{"compound": "InYTe2", "space_group": "Cccm, no. 66", "method": "DFT-HSE06", "computed VBM–CBM gap [eV]": 0.00}
{"compound": "Be4Zn2Se5Te", "space_group": "P3m1, no. 156", "system": "+1% equibiaxial strain in (0001)", "method": "DFT (LDA)", "computed VBM–CBM gap [eV]": 1.72}
{"compound": "ZrTa2SiC4", "space_group": "R3m, no. 160", "method": "rVV10", "computed VBM–CBM gap [eV]": 0.00}
{"compound": "Nb4CrB6", "space_group": "Cmmm", "method": "DFT-PBEsol", "computed VBM–CBM gap [eV]": 0.00}
{"compound": "Sc3Sn", "space_group": "Pm-3m, no. 221", "method": "DFT (LDA)", "computed VBM–CBM gap [eV]": 0.00}
{"compound": "MgHgZn4Te6", "space_group": "P3m1, no. 156", "method": "GW (G0W0@r2SCAN)", "computed VBM–CBM gap [eV]": 1.50}
{"compound": "La4Cd4SiGe3", "space_group": "C2, no. 5", "method": "HSE12", "computed VBM–CBM gap [eV]": 0.00}
{"compound": "MnCo", "space_group": "Pm-3m", "system": "+4.5% uniaxial strain along [001]", "method": "DFT (LDA)", "computed VBM–CBM gap [eV]": 0.00}
{"compound": "In3Ga2AlP6", "space_group": "Pm, no. 6", "method": "GLLB-SC", "computed VBM–CBM gap [eV]": 2.08}
{"compound": "Pt2B", "space_group": "Pnnm, no. 58", "method": "DFT-HSE06", "computed VBM–CBM gap [eV]": 0.00}
{"compound": "Ti5TaSiC3", "space_group": "P3m1, no. 156", "method": "PBEsol+DMFT", "computed VBM–CBM gap [eV]": 0.00}
{"compound": "ThRhAs", "space_group": "F-43m, no. 216", "method": "TM", "computed VBM–CBM gap [eV]": 0.69}
{"compound": "CuCNS", "space_group": "P63mc, no. 186", "method": "TPSSh", "computed VBM–CBM gap [eV]": 2.86, "observed": "band gap = 3.6 eV"}
{"compound": "orthorhombic perovskite potassium metaniobate", "system": "strained +3% in shear between [001] and [100]", "method": "revPBE0", "remark": "doubtful: the cells may differ in a second way, such as a distortion that only some of them made, so their differences needn't come from the stated change", "computed VBM–CBM gap [eV]": 4.42}
{"compound": "SrLi4Ge3", "space_group": "P4/mmm, no. 123", "method": "DFT-HSE06", "computed VBM–CBM gap [eV]": 0.00}
{"compound": "PdNiSn4", "space_group": "P4/mmm, no. 123", "system": "+2.25% [001] uniaxial strain, lateral dimensions fixed", "method": "DFT-r2SCAN", "computed VBM–CBM gap [eV]": 0.00}